First-principles data

With revPBE+D3, we obtain for SrMgSnSe4 in Fdd2, No. 43 a mean atomic volume of 28 Å³ per atom. In the lab, it shows a volume of 28.47 Å³/atom (293 K, diffraction).
With revPBE, we obtain for YbAl2 in Fd-3m a cell parameter a of 7.942 Å. Measurements on it find a = 7.877 Å (Cu2Mg type).
With B3LYP, we obtain for tephroite (dimanganese silicate) a second-order elastic constant C33 of 244 GPa, a second-order elastic constant C44 of 47.0 GPa and a second-order elastic constant C66 of 30.2 GPa.
Calculations on rock-salt LiCl in Fm-3m with BLYP yield a formation energy per atom of -1.9 eV/atom. As measured, it has a formation enthalpy of -408.6 kJ/mol (298 K).
Calculations on CrB-type nickel monoboride with LAK yield a mean atomic volume of 8 Å³ per atom. Experimentally, NiB (Cmcm) has a volume of 8.02 Å³/atom (diffraction).
With revPBE+D3, we obtain for MnP-type nickel monosilicide a formation energy per atom of -0.6 eV/atom. Experiment gives it a formation enthalpy of -83.9 kJ/mol, or -0.435 eV/atom (298 K).
With BLYP, we obtain for brownmillerite-type Sr2Co2O5 in Ima2, No. 46 a mean atomic volume of 14 Å³ per atom. When Sr2Co2O5 (Ima2) is measured, the volume is 13.36 Å³/atom (diffraction).
With r2SCAN, we obtain for rock-salt muriate of potash in Fm-3m, No. 225 an incompressibility of 19 GPa. As measured, KCl (Fm-3m) has a bulk modulus of 17.5 GPa (rocksalt, 298 K, isothermal, from compiled compressibilities).
Calculations on corundum-type Ti2O3 in R-3c with revTPSS yield a net magnetic moment μ of 0.0 Bohr magnetons per atom.
Calculations on NaAlGe in P4/nmm, No. 129 with LAK yield a formation energy per atom of -0.2 eV/atom.
Calculations on β-dipotassium chromate with PBE+D3 (remark: without LO-TO splitting) yield a highest Γ-point phonon frequency of 945 cm⁻¹.
With PBE, we obtain for otavite (cadmium(II) carbonate) in R-3c, No. 167 a calculated direct band gap of 3.61 eV.
With optB88-vdW, we obtain for KLuW2O8 in C2/c a formation energy per atom of -2.8 eV/atom.
With optB88-vdW, we obtain for caesium bismuth telluride in C2/m, No. 12 a cell parameter a of 52.474 Å, a b-axis length of 4.450 Å, a unit-cell edge length c of 14.569 Å and an angle β between lattice vectors a and c of 101.33 deg. Measurements on CsBi4Te6 (C2/m) find a = 51.92, b = 4.402, c = 14.512 Å (single crystal, 293 K, single-crystal X-ray diffraction, on the paper's own axes).
With HSE06, we obtain for pyrite-type platinum diantimonide in Pa-3, No. 205 a formation energy per atom of -0.6 eV/atom. In experiments on it, the formation enthalpy is -161 kJ/mol (at 298 K, by direct synthesis calorimetry).
Calculations on beta-ruthenium tetraphosphide in P-1, No. 2 with r²SCANh yield a mean atomic volume of 15 Å³ per atom. As measured, it has a volume of 15.44 Å³/atom (diffraction).